Computed values

LiF, P = 5 GPa | PBE | computed bandgap 9.40 eV; vs experiment: LiF (rock salt, Fm-3m) at ambient pressure: band gap = 13.7 eV (mostly low-temperature values)
Al₂GaP₃ (Imm2) | HSE06@PBE | computed bandgap 2.28 eV
zircon-type LuVO4 (I41/amd), at 6 GPa | HSE06 | computed bandgap 4.50 eV; vs experiment: LuVO4 (I41/amd) at ambient pressure: band gap = 3.8 eV (single crystal)
AlBP₂ (P4̄m2), [100] axis strained uniaxially by -2% | PBE0 | computed bandgap 1.81 eV
fcc Ti, (111) in-plane biaxial strain of +1.6%, no out-of-plane cell relaxation | LDA | computed bandgap 0.00 eV; vs experiment: unstrained Ti (P63/mmc): band gap = 0 eV (a metal, no gap)
HgMgS₂ (P4̄m2) | HSE06@PBE | computed bandgap 2.13 eV
CaC₂-I (I4/mmm) | GW (G0W0 from PBE) | computed bandgap 3.18 eV
perovskite MgKF₃ (Pm3̄m) | HSE06 | computed bandgap 9.54 eV
rock-salt AgCl (Fm-3m) | HSE06@PBE | computed bandgap 2.35 eV; vs experiment: band gap = 3.0 eV
rock salt SrTe (Fm3̄m) | PBEsol | computed bandgap 1.55 eV; vs experiment: smallest direct gap = 3.6 eV (optical spectroscopy)
ZnSe | PBEsol | computed bandgap 1.23 eV; vs experiment: band gap = 2.58 eV (sphalerite, at Γ)
zinc blende SiC, [110] axis strained uniaxially by +2.4% | GW (G0W0 from PBEsol) | computed bandgap 1.99 eV; vs experiment: unstrained SiC (F-43m): band gap = 2.3 eV
PtRhMo₂ (P4mm) | PBE | computed bandgap 0.00 eV
HfZrC₂ (P6̄m2) | r2SCAN | computed bandgap 0.00 eV
ZnO, [0001] axis strained uniaxially by +1.5% | PBEsol | computed bandgap 0.69 eV; vs experiment: unstrained ZnO (hexagonal, P63mc): band gap = 3.3 eV
zinc-blende GaP (F-43m), +1.6% biaxial strain in the (001) plane, other dimensions held | GW (G0W0 from PBE) | computed bandgap 2.06 eV; vs experiment: unstrained GaP (F-43m): band gap = 2.26 eV (300 K)